Simulation summary

With MACE-MPA-0 (machine-learned potential), we obtain for O4SiTi (P321, trigonal) a mean atomic volume of 19.1 Å³ per atom.

With MACE-MPA-0 (machine-learned potential), we obtain for ordered Ta0.5Nb0.5C (P3m1, trigonal) a mean atomic volume of 13.1 Å³ per atom.

With GFN1-xTB (tight binding), we obtain for As5B4Ga (Imm2, orthorhombic) (under 0.5 GPa pressure) a mean atomic volume of 14.8 Å³ per atom.

With GGA-PBE, we obtain for Cu2InO4Sc (P-3m1, trigonal) a mean atomic volume of 13.7 Å³ per atom.

Calculations on ordered Mg0.5Cd0.5In2O4 (F-43m, cubic) (-3% axial strain in the [110] direction) with SevenNet-0 (machine-learned potential) yield a mean atomic volume of 13.8 Å³ per atom.

Calculations on Co2Ni2SiGe3 (Pm) with DFT-LDA yield a mean atomic volume of 12.2 Å³ per atom.

Calculations on In3BAs4 (Cm) with GGA-PBEsol yield a mean atomic volume of 24.0 Å³ per atom.

Calculations on AlAs5Ga5N (Pm, monoclinic) with PET-OMat-S (machine-learned potential) yield a mean atomic volume of 21.1 Å³ per atom.

With DFT-LDA, we obtain for ordered Ge0.75Si0.25O2 (Immm, orthorhombic) (-1.2% axial strain in the [100] direction) a mean atomic volume of 8.7 Å³ per atom.

With PBE+U, we obtain for K2NiC2O6 (Fdd2) a mean atomic volume of 15.6 Å³ per atom.

With PET-OMat-S (machine-learned potential), we obtain for TiTa (Cmmm) a mean atomic volume of 17.7 Å³ per atom.

Calculations on Bi2LaLi3 (P-3m1, trigonal) ((0001) in-plane biaxial strain of -2%) with r2SCAN+D3(BJ)-ATM yield a mean atomic volume of 23.3 Å³ per atom. In experiments on unstrained Bi2LaLi3 (P-3m1), the volume is 24.06 Å³/atom (200 K, diffraction).